Computed values

compound  space group  case  theory  remark  result  experiment
AlCo2Cu4  #12  -  DFT (PBEsol)  -  lattice parameter a 10.50 Å; length of lattice vector b 2.589 Å; length of lattice vector c 6.192 Å; ρ 8.371 g cm⁻³; mean NN distance 2.440 Å; conventional unit cell angle β 109.9 degrees  -
LaPd2Zr2  #139  -  r2SCAN meta-GGA  -  formation energy from the elements -0.50 eV per atom  -
MnNaO5P  #2  +4.5% [001]/[010] shear strain  PBEsol+U  -  maximum local spin moment 2.765 μ_B  -
Mg3Pb3Se5Te  #156  -  PET-OMat-S (machine-learned potential)  -  formation energy from the elements -0.77 eV per atom  -
Co3FeNi12  #123  -  MACE-MPA-0 (machine-learned potential)  -  formation energy from the elements -0.01 eV per atom  -
BaGa3H3Ra2Si3  #146  -  DFT (PBEsol)  without LO-TO splitting  maximum zone-center phonon frequency (no LO-TO splitting) 1164 1/cm  -
Mo3Sb7  #229  ε_[001] = +1%, uniaxial  DFT-LDA  -  DOS near EF (about ±0.4 eV) 0.831 states/eV per atom  -
C7H3ClN2O2  #2  -  HSE06+D3  -  lattice parameter a 7.163 Å; length of lattice vector b 7.724 Å; length of lattice vector c 7.717 Å; ρ 1.595 g cm⁻³; mean NN distance 1.222 Å; shortest bond length from H to its first coordination sphere 1.080 Å  a = 7.226, b = 7.761, c = 7.797 Å (single crystal, 294 K, single-crystal X-ray diffraction, on the paper's own axes)
Ga6Ta5  #65  under 10 GPa  N12  -  calculated band-gap energy 0.00 eV  -
TiRhPtCu  Pmmm  at 3 GPa  r2SCAN meta-GGA  -  distance from Ti to its farthest first-shell neighbor 2.786 Å; (V − V0)/V0 -1.286 %  -
P2PbSi  #122  -  DFT (PBEsol)  doubtful: the cell is unstable against strain in DFT  elastic stiffness c11 130.7 GPa; elastic stiffness c12 70.50 GPa; elastic stiffness c13 43.58 GPa; elastic stiffness c33 52.76 GPa; elastic stiffness c44 20.97 GPa  -
GeIn2Te4  R-3m  on the lattice of GeBi2Te4  optB88-vdW  -  DOS near EF (about ±0.2 eV) 0.235 states/eV per atom  -
C6H7NS3  #11  -  rVV10  -  formation energy from the elements -0.06 eV per atom  -
C2Zr3  #127  -  DFT-LDA  doubtful: it includes the strain energy of another functional's geometry  formation energy from the elements -0.33 eV per atom  -
Ga4Hg3Sr2Zn  #115  -  PET-OMat-S (machine-learned potential)  -  cell volume per atom 24.1 Å³ per atom  -
FeGa2HfMn  #119  lattice parameters set to MnFeHfSi2 values  PBEsol+DMFT  -  largest lasting magnetic moment of any d shell in the paramagnetic regime 2.164 μ_B; largest instantaneous d-electron local moment 2.731 μ_B  -
Ba2AgIn4Al3  P-4m2  -  r2SCAN meta-GGA  -  lattice parameter a 4.769 Å; length of lattice vector c 11.73 Å; ρ 5.744 g cm⁻³; mean NN distance 2.970 Å  -
Ag2CoCu3  #156  -  r2SCAN meta-GGA  -  DOS near EF (about ±0.2 eV) 0.427 states/eV per atom; maximum local spin moment 2.021 μ_B  -
PdPtSeTe3  #156  -  PBEsol+DMFT  -  largest lasting magnetic moment of any d shell in the paramagnetic regime 0.048 μ_B; largest instantaneous d-electron local moment 0.865 μ_B; quasiparticle mass enhancement factor m*/mb 1.021  -
MnNi3S2Se2  #35  -  DFT-LDA  -  DOS near EF (about ±0.2 eV) 0.540 states/eV per atom  -
FePt2Pd  Pmmm  -  MS-B86bl  -  cell volume per atom 14.3 Å³ per atom  -
Pt5Ru  #65  -  r2SCAN meta-GGA  -  ρ 19.82 g cm⁻³; mean NN distance 2.745 Å; lattice parameter a 3.899 Å; length of lattice vector b 11.82 Å; length of lattice vector c 3.912 Å; average distance from the Ru site to its 12 nearest neighbors 2.752 Å  -
CrN4TiW2  #187  -  HSE06 hybrid DFT  doubtful  maximum local spin moment 2.267 μ_B  -
CoF3Rb  #164  -  PBE+U  -  formation energy from the elements -2.65 eV per atom  -